Simulation summary

* YbAs2O4Cl (space group Pnc2): r2SCAN V/N 14.6 Å3/atom
* BaAu2SiS4 (space group I222): r²SCAN+rVV10 V/N 24.0 Å3/atom
* Al5C3N (space group R-3m): r2SCAN V/N 11.3 Å3/atom [lab value: Al5C3N (P63mc): volume = 11.22 Å³/atom (diffraction)]
* MgSn2As2 (space group R-3m): r2SCAN V/N 24.1 Å3/atom